Compound; Symmetry; System; Method; Remark; Result; expt.
bcc Ta; -; -1% equibiaxial strain in (001); PBEsol; -; average volume per atom 17.5 Å³ per atom; unstrained Ta (Im-3m): volume = 18.06 Å³/atom (diffraction)
Ge₂CO₂; #119; ε_biax = +1% in the (001) plane, all other strains zero; SevenNet-l3i5+D3(BJ) (machine-learned potential); doubtful: it relaxed to a cell whose proportions differ from the given one's by over 8%; frequency of the lowest Γ-point optical mode (negative values denote imaginary frequencies) 145.2 cm-1; -
Ag₅CuGe₂; #6; -; PBEsol; -; E_form 0.07 eV/atom; -
cubic BaZrO3; Pm-3m; -; HSE06; -; theoretical VBM–CBM gap 4.71 eV; band gap = 5.3 eV (cubic perovskite)
CdP; #61; -; PBE; -; theoretical VBM–CBM gap 0.55 eV; -
Pb₂LaNbO₆; #12; +1% equibiaxial strain in (010); PBE; -; theoretical VBM–CBM gap 2.10 eV; -
ordered GeS₀.₅Se₀.₅; #11; -; rev-vdW-DF2; -; electron band mass 0.26 m₀; -
MoW3; Fm-3m; +2% biaxial strain in the (001) plane, other dimensions held; PBE; doubtful: the k-mesh, or the interpolation on it, may be too coarse; "density of states within about 0.2 eV of the Fermi energy 0.524 states/eV per atom; mean Fermi velocity ⟨vF⟩ 5.180 10⁵ m/s"; -
Mn2CoAgSb2; R3m; -; MACE-MPA-0 (machine-learned potential); -; bulk modulus B0 86 GPa; -
ThRu₂Si₂; #139; -; r²SCAN; -; "crystallographic density Dx 9.436 g cm⁻³; average nearest-neighbour interatomic distance 2.556 angstrom; a 4.210 angstrom; lattice constant c 9.739 angstrom; Si-site bond length averaged over the 5 nearest neighbours 2.433 angstrom"; -
ordered PbHg₃Se₀.₅S₀.₅Te₃; #160; -; PET-OMat-S (machine-learned potential); -; "Hill shear modulus 5.12 GPa; polycrystalline Young's modulus (Hill) 14.47 GPa; second-order elastic constant C11 36.85 GPa; second-order elastic constant C12 21.01 GPa; second-order elastic constant C13 22.13 GPa; second-order elastic constant C33 49.95 GPa"; -
ordered WS₀.₇₅SeTe₀.₂₅; #8; -1.6% [010] uniaxial strain; r2SCAN+D3(BJ); -; average volume per atom 20.0 Å³ per atom; -
Sn4GeSTe4; R3m; +2% biaxial strain in the (11-20) plane; PBE; -; "energy relative to the unstrained structure 4.017 meV atom⁻¹; ⟨σ∥⟩ (tension positive) 1.051 GPa"; -
ordered Hf₁.₅Zr₀.₅Mo₀.₅W₀.₅N₃; #146; +2.4% equibiaxial strain in (0001); r²SCAN; -; "a 5.341 angstrom; lattice constant c 17.08 angstrom; crystallographic density Dx 11.69 g cm⁻³; average nearest-neighbour interatomic distance 2.248 angstrom; minimum distance from W to its nearest neighbors 2.220 angstrom; maximum distance from W to its first-shell neighbors 2.274 angstrom"; -
rock-salt BaSe; #225; -; AM05; -; "average high-frequency dielectric constant 5.348; mean long-wavelength refractive index 2.312; signed birefringence (nε − nω) 0.000"; electronic permittivity = 4.97 (rock-salt), refractive index = 2.268 (cubic, at 589 nm, 298 K)
Li₅Co₂Mn₅O₁₂; #5; -; r²SCAN; -; total magnetic moment per atom 1.08 Bohr magnetons per atom; -